DFT results

Within HSE06, tetragonal LiAgGa₂S₄ (I4̄2m) is found to have a calculated energy band gap of 2.63 eV. Within AM05, L12 TiRh₃ is found to have a calculated energy band gap of 0.00 eV. When it is measured, the band gap is 0 eV (a metal, no gap). Li2YAlO4 (I-42m) was studied in evGW0@r2SCAN, where its calculated energy band gap equals 7.63 eV. Within r2SCAN, orthorhombic Ag₂HgSiTe₄ (Pmn2₁) is found to have a calculated energy band gap of 0.33 eV. Within evGW0@r2SCAN, orthorhombic Pb₃CaTe₄ (Cmmm) is found to have a calculated energy band gap of 1.29 eV. MgHg3S3Te (Pmn21) was studied in HSE06, where its calculated energy band gap equals 1.16 eV. Within r2SCAN+D3(BJ), Pd2Ag2Al (I4/mmm) is found to have a calculated energy band gap of 0.00 eV. h-BN (P63/mmc) (+1.2% shear strain between [11-20] and [0001]) was studied in HSE06 (remark: doubtful: the step to a band edge, which was taken from another method's bands, may not hold here), where its calculated energy band gap equals 5.55 eV. As measured, unstrained BN (hexagonal, P63/mmc) has a band gap of 6.5 eV (approximate). zinc-blende AlP (F4̄3m) (shear strain of +1.5% between the [110] and [001] directions) was studied in HISS, where its calculated energy band gap equals 2.56 eV. As measured, unstrained AlP (F-43m) has a band gap of 2.5 eV. tetragonal HfPdAl₂ (P4/mmm) was studied in HSE06, where its calculated energy band gap equals 0.00 eV. Within LDA, trigonal AlSiCN (P3m1) is found to have a calculated energy band gap of 3.28 eV. Within PBEsol, tetragonal AuCu₂In (P4/mmm) (keeping the AuAg₂In lattice) is found to have a calculated energy band gap of 0.00 eV. monoclinic CdHg₂ZnTe₃S (Pm) was studied in PBEsol, where its calculated energy band gap equals 0.00 eV. Within MN12-SX, orthorhombic NaO (Cmce) is found to have a calculated energy band gap of 4.26 eV. Within HSE12s, orthorhombic Ag₂CuIn (Imm2) is found to have a calculated energy band gap of 0.00 eV. RbTl2NbSe4 (I-42m) (at 2 GPa) was studied in PBEsol, where its calculated energy band gap equals 1.50 eV. Within HLE17, hexagonal PCl₃ (P6₃) (at p = 1.5 GPa) is found to have a calculated energy band gap of 4.52 eV. Within LDA, MgAgAsO4 (Cmcm) is found to have a calculated energy band gap of 1.05 eV. Within HSE06, tetragonal MoPtAl₂ (P4/mmm) (keeping the MoCuAl₂ lattice) is found to have a calculated energy band gap of 0.00 eV. α-Sn (uniaxial [110] strain of -3%, laterally clamped) was studied in v2-sregTM, where its calculated energy band gap equals 0.00 eV. In the lab, unstrained Sn (α (gray tin), Fd-3m) shows a band gap of 0.0 eV (zero-gap). Within PBEsol, trigonal Ga₃AlP₄ (P3m1) is found to have a calculated energy band gap of 1.35 eV. Within vdW-DF, monoclinic BaPdO₃ (C2/m) is found to have a calculated energy band gap of 1.28 eV. monoclinic Al₅N₃As₂ (Cm) was studied in HSE06 (remark: doubtful), where its calculated energy band gap equals 0.22 eV. Within PBEsol, tetragonal ScZrN₂ (P4/mmm) (-1.5% strain applied along the [110] axis) is found to have a calculated energy band gap of 0.00 eV. CaZnSe2 (R-3m) was studied in HSE06, where its calculated energy band gap equals 2.51 eV. Within HSE06, rhombohedral In₃AlPAs₃ (R3m) (+1.5% strain applied along the [11̄00] axis) is found to have a calculated energy band gap of 0.96 eV. cubic SrCl₂ (biaxial ε∥ = -1.2%, (111) plane) was studied in r2SCAN, where its calculated energy band gap equals 5.97 eV. Experimentally, unstrained SrCl2 (Fm-3m) has a band gap of 7.5 eV (Cl K and L2). tetragonal SrAg₅In (I4̄m2) was studied in SCAN, where its calculated energy band gap equals 0.00 eV. Within r2SCAN0, rhombohedral SnGeBi₂Te₅ (R3m) (+0.8% strain applied along the [11̄00] axis) is found to have a calculated energy band gap of 0.88 eV. Within HSE06, tetragonal Ti₃CuAl₂ (P4/mmm) is found to have a calculated energy band gap of 0.00 eV. cubic AuAl (P2₁3) (keeping the PtAl lattice) was studied in HSE06, where its calculated energy band gap equals 0.00 eV. When unstrained AuAl (phase not stated) is measured, the band gap is 0 eV (metallic, no gap). tetragonal Ti₂CuIn (P4/mmm) was studied in HSE06, where its calculated energy band gap equals 0.00 eV.